1. Sc3CoIn2 (P4/mmm): r²SCAN electronic density of states near the Fermi level (within about 0.2 eV) 0.305 states/eV per atom, spin polarisation near the Fermi level 10.25 %, largest on-site spin moment 1.601 μB
2. Y2CaTe3 (P-3m1): HSE06 electronic density of states near the Fermi level (within about 0.2 eV) 0.312 states/eV per atom
3. Cu2Mg2Ca (C2/m), (001) slab, 10.0 Å film: MS-B86bl vacuum work function 3.2 eV
4. ScBi3S6 (P21/m): HSEsol+SOC calculated energy band gap 1.0 eV
5. NiMnSc2O6 (P2_1/c), (010) slab, 8.0 Å film: PBEsol+DMFT (remark: not the ground state) calculated energy band gap 1.7 eV
6. GaPt4Si (P4/mmm), Ge at the Ga position, 1 in 4: MS-PBEl (remark: doubtful: it includes the strain energy of another functional's geometry) substitutional energy 0.3 eV
7. 4H-SnS2 (P63mc), Cd substituting for Sn, 1 in 18: BEEF-vdW total spin magnetic moment of the cell 2.001 μB, largest on-site spin moment 0.186 μB
8. CuNbMg14 (P-6m2), neutral vacancy on the Mg sublattice (next to 2 Cu and 10 Mg), 48-atom cell: PBEsol electronic density of states near the Fermi level (within about 0.4 eV) 0.447 states/eV per atom
9. Al2Ru3W (P4/mmm), (101) slab, 11.4 Å film: HSE06 vacuum work function 4.1 eV
10. CoRh2LaB (P4/mmm), neutral vacancy on the Rh sublattice, 30-atom cell: PBEsol+DMFT largest long-lived d-shell local moment in the paramagnetic state 0.753 μB, maximum short-time (τ = 0) d-shell moment 1.520 μB
11. CsHSe, (100)-oriented film, about 10 Å thick (on the ordered crystal's own axes), with Tl for the outermost Cs: r²SCAN calculated smallest valence-to-conduction band gap at the same k-point 2.639 eV
12. SrPdP (P213), In substituting for Pd, 1 in 8: r2SCAN+rVV10 substitutional energy 1.7 eV
13. AlZn2Y3Mg3 (P-62m): PBEsol lowest zone-centre optic mode frequency (negative when imaginary) 96.09 1/cm
14. PtNi3O6 (R3), Co substituting for Ni (site 3 of 3), 1 in 12: r2SCAN+rVV10 total spin magnetic moment of the cell 1 μB, largest on-site spin moment 2.406 μB
15. Ti5HfN4O6 (Cm), P at the N position (site 1 of 4), 1 in 12: HISS calculated largest gap near E_F 2.606 eV, calculated E_LUMO − E_HOMO 2.606 eV
16. Cu4Ag4Pt5Ru (P1): optB88-vdW electronic density of states near the Fermi level (within about 0.4 eV) 0.624 states/eV per atom
17. PtIr2Fe (I-4m2), (100) slab, 5.7 Å film: PBEsol net magnetization 0.9 μB per atom
18. Pb2SeS (P4/mmm), Cl at the Se position, under +0.75% of biaxial strain in the (001) plane, 1 in 8: PET-OMAD-S (machine-learned potential) substitutional energy -0.4 eV
19. Al2AuBaGe (I4mm), neutral Al-on-Au antisite, 25-atom cell: r2SCAN+SOC electronic density of states near the Fermi level (within about 0.4 eV) 0.281 states/eV per atom
20. Zn4Ag3Co (P4/mmm), (110) slab, 10.1 Å film: HISS calculated energy band gap 0.0 eV
21. Cu3Au (I4/mmm), neutral vacancy on the Au sublattice, 32-atom cell, Cu-rich: PBEsol formation energy 1.6 eV
22. IrPS3Se (P-1), Sb substituting for Se, 1 in 6: r2SCAN+D3(BJ) unit cell dimension a 5.767 angstrom, cell length b 6.887 angstrom, length of lattice vector c 6.893 angstrom, avg. dopant–NN distance (3 neighbors) 2.568 angstrom, volumetric strain based on volume per atom 0.151 %
23. Ga3In2P4As (Imm2), (100) slab, 6.0 Å film: PBEsol surface energy γ 0.8 J m⁻²
24. Ni12Co3Fe (Amm2): HSE06 (remark: doubtful: it includes the strain energy of another functional's geometry) formation energy per atom -0.1 eV/atom
25. rutile SnO2 (P4_2/mnm), (101) slab, 8.0 Å film: HSE06 nearest-neighbor distance averaged over all atoms 2.020 angstrom, film thickness measured between the outermost atomic centers 6.942 angstrom, minimum nearest-neighbour distance 1.963 angstrom
26. Ga5Cu (I4/mcm): TM (remark: doubtful) electronic density of states near the Fermi level (within about 0.4 eV) 0.332 states/eV per atom
27. chalcopyrite MgSiAs2, Sn at the As position, 5% Sn: PBEsol (remark: doubtful) calculated largest gap near E_F 0.431 eV [experimental value: undoped MgSiAs2 (I-42d): band gap = 1.83 eV]
28. Pt2WGe3 (Pmc2_1), (010) slab, 9.3 Å film: HSE06 electronic density of states near the Fermi level (within about 0.2 eV) 0.471 states/eV per atom
29. PdGa4Al (I4/mcm), neutral Ga-on-Al antisite, 24-atom cell: r²SCAN average outward displacement of the defect's nearest neighbors 0.015 angstrom, maximum host-atom displacement Δr_max 0.016 angstrom
30. AuNi4Ti (F-43m), neutral vacancy on the Ti sublattice, 24-atom cell: HSE06 electronic density of states near the Fermi level (within about 0.4 eV) 0.516 states/eV per atom
31. GaRu2B (C2/c), Pt at the Ru position, 1 in 12: r²SCAN electronic density of states near the Fermi level (within about 0.4 eV) 0.429 states/eV per atom
32. InSrP, (100)-oriented film, about 7 Å thick (on the ordered crystal's own axes): WC (remark: doubtful) electronic density of states near the Fermi level (within about 0.2 eV) 0.405 states/eV per atom